Calculations on zirconium titanate (ZrTiO4) [Cmmm] (+1.6% biaxial strain in the (100) plane) with DFT-HSE06 yield a computed band gap Eg of 3.5 eV. Measurements on unstrained ZrTiO4 (alloy, Pbcn) find a band gap of 3.65 eV (diffuse reflectance at room temperature).
Calculations on W3Hf2Si10 [C2/m] with PET-OMat-S (machine-learned potential) yield a lowest optical-branch frequency at the BZ center (negative for an imaginary mode) of 73.60 1/cm.
Calculations on NiPtAg2Cu4 [P4/mmm] (+2.4% biaxial strain in the (001) plane) with DFT-PBEsol yield a strain component in the direction normal to (001) of -3.301 %.
With LAK, we obtain for Ti4CrC5 [R-3m] (-1% biaxial strain in the (0001) plane) a net spin moment of 0.2 μB/atom.
Calculations on SnGe [P63/mmc] with DFT-r2SCAN (remark: doubtful: it includes the strain energy of another functional's geometry) yield an E_form of 0.3 eV per atom.
Calculations on Sr3Mo2O9 [R-3c] with PET-MAD-S 1.6 (machine-learned potential) yield an average volume per atom of 13 Å3/atom.
With DFT-PBEsol, we obtain for TiWO5 [I4mm] (at 5 GPa) a computed min. direct gap of 0.745 eV.
With PET-OMat-S (machine-learned potential), we obtain for LuAu3Al7 [R-3c] (+1% uniaxial strain along [11-20]) a strain energy Es of 0.741 meV atom⁻¹ and a uniaxial stress σ (positive in tension) of 1.325 GPa.